{"compound": "ordered Ta₁.₅Nb₀.₅CS₂", "system": "2D form", "method": "rev-vdW-DF2", "remark": "doubtful: it includes the strain energy of another functional's geometry", "mixing energy relative to isostructural Nb₂CS₂ and Ta₂CS₂ sheets [meV atom⁻¹]": -2.102}
{"compound": "ordered Hf₀.₅Zr₀.₅NI", "space_group": "R3m", "system": "2D form, 1 ML", "method": "HSEsol", "calculated bandgap energy [eV]": 1.59}
{"compound": "TaHfC₂", "space_group": "R3̄m", "method": "DFT-LDA", "lattice parameter a [angstrom]": 3.174, "c-axis lattice parameter [angstrom]": 15.61}
{"compound": "ordered Sr₂.₅Ca₀.₅Sn₀.₅Ge₀.₅O", "space_group": "Amm2", "method": "DFT (PBEsol)", "density [g/cm3]": 4.669, "nearest-neighbor distance averaged over all atoms [angstrom]": 2.654, "lattice parameter a [angstrom]": 5.041, "unit-cell parameter b [angstrom]": 9.821, "c-axis lattice parameter [angstrom]": 10.08, "average bond length from Sr to its 2 closest atoms [angstrom]": 2.532}
{"compound": "anti-CdCl2-type cesium monoxide (112̄0) surface", "space_group": "R3̄m", "system": "film thickness 14.4 Å", "experiment": "Cs2O (R-3m): electron affinity = 0.6 eV", "method": "BLYP", "EA [eV]": 0.50}
{"compound": "Sn₃S₂Se₄", "space_group": "Cm", "method": "PBE+D3(BJ)", "lattice parameter a [angstrom]": 13.56, "unit-cell parameter b [angstrom]": 3.777, "c-axis lattice parameter [angstrom]": 8.844}
{"compound": "Ga3AlO6", "space_group": "R3", "method": "DFT (PBEsol)", "V/N [Å³ per atom]": 9.4}
{"compound": "CdAlCrS4", "space_group": "Imma", "method": "PET-OMat-S (machine-learned potential)", "E_form [eV/atom]": -0.84}
{"compound": "SnGe2SiO8", "space_group": "Cmmm", "method": "HSE06@PBE", "calculated largest energy gap near the Fermi level [eV]": 3.779, "calculated electronic gap between occupied and empty levels [eV]": 3.779}
{"compound": "ordered W₀.₂₅Mo₀.₇₅S₁.₅Se₀.₅", "space_group": "P3m1", "system": "neutral missing S atom (site 5 of 6), cell size N_atoms = 36", "method": "PBE+D3(BJ)", "remark": "doubtful", "cell spin magnetic moment [μ_B]": 0.103, "highest spin magnetic moment among all atomic sites [μ_B]": 0.028}
{"compound": "Cr₂Nb₂CN", "space_group": "P4mm", "system": "F on the N site, substituted fraction x = 1/4", "method": "DFT (PBEsol)", "lattice parameter a [angstrom]": 3.052, "c-axis lattice parameter [angstrom]": 7.250, "mean dopant–neighbour distance over the 6 closest atoms [angstrom]": 2.282, "volumetric strain based on volume per atom [%]": 1.361}
{"compound": "Co₃Pt₂PdO₆", "space_group": "C2/m", "method": "PET-OMAD-S (machine-learned potential)", "mixing enthalpy with respect to R3̄m PdCoO₂ and R3̄m PtCoO₂ [meV atom⁻¹]": 0.304}
{"compound": "ordered GeS₀.₂₅Se₀.₂₅Te₀.₅ (010) surface", "space_group": "Cm", "system": "film thickness 4.0 Å", "method": "DFT (PBEsol)", "nearest-neighbor distance averaged over all atoms [angstrom]": 2.561, "extent of the slab's atomic coordinates along the surface normal [angstrom]": 2.437, "smallest interatomic separation [angstrom]": 2.433}
{"compound": "GaB2N3", "space_group": "Imm2", "system": "(100) surface, 8.2 Å film", "method": "DFT (r2SCAN)", "specific surface energy [J m⁻²]": 1.63}
{"compound": "stannite copper zinc tin sulphide", "system": "In on the Zn site, substituted fraction x = 1/4", "method": "DFT (PBEsol)", "lattice parameter a [angstrom]": 5.444, "c-axis lattice parameter [angstrom]": 10.77, "mean dopant–neighbour distance over the 4 closest atoms [angstrom]": 2.489, "volumetric strain based on volume per atom [%]": 2.647}
{"compound": "chromium disilicide", "space_group": "I4/mmm", "system": "Ta on the Cr site, substituted fraction x = 1/9", "method": "DFT (PBEsol)", "average DOS within approximately ±0.4 eV of the Fermi level [states/eV per atom]": 0.233}
{"compound": "ordered LiZnP₀.₅As₀.₅ (112̄0) surface", "space_group": "R3m", "system": "film thickness 6.2 Å", "method": "DFT (PBE)", "EA [eV]": 3.47}
{"compound": "IrO2", "space_group": "Pa-3", "system": "(110) surface, 5.2 Å film", "method": "DFT (PBEsol)", "remark": "doubtful: the cells may differ in a second way, such as a distortion that only some of them made, so their differences needn't come from the stated change", "average DOS within approximately ±0.2 eV of the Fermi level [states/eV per atom]": 0.417}
{"compound": "Hf3S3Te2Se", "space_group": "C2/m", "method": "PBE+D3(BJ)", "calculated bandgap energy [eV]": 0.00}
{"compound": "Cs2CuF6", "space_group": "Fm-3m", "method": "DFT-LDA", "remark": "doubtful: the average over energy may be far from the value at the Fermi level itself, and can even change the other way", "average DOS within approximately ±0.4 eV of the Fermi level [states/eV per atom]": 0.323, "spin polarization around the Fermi energy [%]": 92.57}
{"compound": "CdZnO2", "space_group": "P3m1", "method": "DFT (PBE)", "lattice parameter a [angstrom]": 3.430, "c-axis lattice parameter [angstrom]": 5.678, "density [g/cm3]": 6.021, "nearest-neighbor distance averaged over all atoms [angstrom]": 2.044, "smallest interatomic separation [angstrom]": 1.967}
{"compound": "rock salt magnesium monoxide (110) surface", "system": "film thickness 7.4 Å", "experiment": "MgO (Fm-3m): electron affinity = 1.2 eV", "method": "DFT (r2SCAN)", "EA [eV]": 2.32}
{"compound": "Al₃YN₄", "space_group": "Pmmm", "method": "DFT-LDA", "remark": "doubtful: it includes the strain energy of another functional's geometry", "E_form [eV/atom]": -1.43}
{"compound": "Sc4InGa3N8", "space_group": "P2/m", "method": "DFT (PBE)", "remark": "doubtful: it includes the strain energy of another functional's geometry", "E_form [eV/atom]": -1.03}
{"compound": "ordered W₀.₈Mo₀.₂", "system": "(100)-oriented slab, slab thickness ca. 13 Å, Miller indices {211} in the underlying cubic lattice, Co substitution at the outermost W positions", "method": "DFT (PBEsol)", "workfunction [eV]": 4.96}
{"compound": "NiCoSi₂ (001) surface", "space_group": "P2₁", "system": "film thickness 4.4 Å", "method": "DFT (PBE)", "remark": "doubtful: it includes the strain energy of another functional's geometry", "specific surface energy [J m⁻²]": 1.28}
{"compound": "AlCuSi₂O₆", "space_group": "C2/c", "system": "Hg on the Al site, substituted fraction x = 1/4", "method": "B3LYP", "calculated largest energy gap near the Fermi level [eV]": 2.390, "calculated electronic gap between occupied and empty levels [eV]": 0.000, "cell spin magnetic moment [μ_B]": 1, "highest spin magnetic moment among all atomic sites [μ_B]": 0.418}
{"compound": "ordered SnGe₀.₅Si₃.₅C", "space_group": "Cm", "method": "DFT (r2SCAN)", "V/N [Å³ per atom]": 18.4}
{"compound": "6R-lead diiodide", "space_group": "R3̄m", "system": "2D form, 1 ML", "experiment": "PbI2 (P63mc): optical gap = 2.58 eV (nanostructure, 3 layers, 3 nm, 4 K, exciton photoluminescence peak wavelength)", "method": "revPBE+D3(BJ)", "calculated bandgap energy [eV]": 2.71}
{"compound": "cadmium germanium nitride (112̄0) surface", "space_group": "P3m1", "system": "film thickness 6.6 Å", "method": "DFT (PBEsol)", "nearest-neighbor distance averaged over all atoms [angstrom]": 1.908, "extent of the slab's atomic coordinates along the surface normal [angstrom]": 5.633, "smallest interatomic separation [angstrom]": 1.763}
{"compound": "ordered Cd₀.₆Hg₀.₄S", "space_group": "R3m", "system": "neutral missing Cd atom (site 3 of 3), cell size N_atoms = 30", "method": "r2SCAN+D4", "remark": "doubtful: the moment doesn't fit the electron count, so bands are partly filled on this k-mesh", "calculated largest energy gap near the Fermi level [eV]": 0.715, "calculated electronic gap between occupied and empty levels [eV]": 0.000}
{"compound": "Zn₅MgO₆", "space_group": "Cm", "system": "N on the O site (site 5 of 6), with 16.7% nitrogen", "method": "PBE+D3", "calculated electronic gap between occupied and empty levels [eV]": 0.000}